Within MS1, Mn2C (I4/mcm) is found to have a magnetic moment of 0.75 μB/atom.

Pt4NiHg (P4/mmm) (using the Pt4NiZn cell parameters) was studied in DFT-LDA, where its magnetic moment equals 0.08 μB/atom.

C4H8N3O4P (P1) was studied in rVV10, where its calculated direct gap Eg,dir equals 3.345 eV.

CdHg3Te4 (I-42m) was studied in GGA-PBEsol, where its formation energy per atom equals -0.20 eV per atom.

silver yttrium double molybdate (P-3m1) was studied in GGA-PBEsol, where its volume equals 16.5 A^3/atom.

Hg3CdSe2Te2 (R3m) was studied in r²SCAN, where its formation energy per atom equals -0.32 eV per atom.

B2 iron monoaluminide (uniaxially strained by +1% along [110]) was studied in HSE (remark: doubtful: the cells may be in different spin or electronic states, so their differences needn't come from the stated change), where its DOS within ~0.2 eV of EF equals 0.258 states/eV per atom, its spin polarization P close to the Fermi level equals -8.24 % and its largest atomic spin magnetic moment equals 1.194 μ_B. When unstrained FeAl (Pm-3m) is measured, the ordered moment is 0 μB (for Fe).

Y4BiTe3 (P2/c) was studied in r²SCAN, where its calculated band gap equals 0.00 eV.